When KSbSe2 (P2/c) is calculated with DFT (PBE), the lowest zone-center optical phonon frequency (negative if imaginary) is 25.71 cm^-1.
We ran DFT (PBEsol) on ordered In0.75Ga0.25As (R3m) (+1.6% biaxial strain in the (0001) plane) and found that its lowest zone-center optical phonon frequency (negative if imaginary) is 35.69 cm^-1.
When HfSi4C5 (I-4) is calculated with DFT (PBEsol), the lowest zone-center optical phonon frequency (negative if imaginary) is 200.2 cm^-1.
When AlB2-type titanium diboride is calculated with DFT (PBE), the lowest zone-center optical phonon frequency (negative if imaginary) is 510.0 cm^-1.
We ran MACE-MPA-0 (machine-learned potential) on Sc4GeO8 (C2/m) and found that its lowest zone-center optical phonon frequency (negative if imaginary) is 96.01 cm^-1.
When VTaO4 (R-3m) (on the lattice of LuTaO4) is calculated with DFT (PBE), the lowest zone-center optical phonon frequency (negative if imaginary) is -120.8 cm^-1.
When GeBi2Te4 (I-4m2) is calculated with DFT-LDA, the lowest zone-center optical phonon frequency (negative if imaginary) is -85.44 cm^-1.
We ran DFT (PBEsol) on ScCu2InO4 (C2/m) and found that its lowest zone-center optical phonon frequency (negative if imaginary) is 60.53 cm^-1.
We ran PET-OMat-S (machine-learned potential) on KCdSb (P4/nmm) and found that its lowest zone-center optical phonon frequency (negative if imaginary) is 42.02 cm^-1.
We ran PET-OMat-S (machine-learned potential) on a sheet of MoSSe and found that its lowest zone-center optical phonon frequency (negative if imaginary) is 126.2 cm^-1.
We ran DFT (PBE) on Pb2TiSnO6 (Amm2) and found that its lowest zone-center optical phonon frequency (negative if imaginary) is 27.43 cm^-1 and its average electronic part of the relative permittivity is 6.256.
When wurtzite indium phosphide is calculated with DFT-LDA, the lowest zone-center optical phonon frequency (negative if imaginary) is 50.89 cm^-1.
When NbP (I41md) (-2% biaxial strain in the (001) plane) is calculated with MACE-MPA-0 (machine-learned potential), the lowest zone-center optical phonon frequency (negative if imaginary) is 148.8 cm^-1.
When WC-type molybdenum phosphide (+2.4% biaxial strain in the (0001) plane) is calculated with SevenNet-l3i5 (machine-learned potential), the lowest zone-center optical phonon frequency (negative if imaginary) is 311.9 cm^-1.
When ceria (I41/amd) is calculated with DFT-LDA, the lowest zone-center optical phonon frequency (negative if imaginary) is 111.1 cm^-1 and the average electronic part of the relative permittivity is 5.774. When CeO2 (Fm-3m) is measured, the electronic permittivity is 5.31 (single crystal, transmissivity and reflectivity).
When tetragonal barium carbide is calculated with rSCAN, the lowest zone-center optical phonon frequency (negative if imaginary) is 163.4 cm^-1.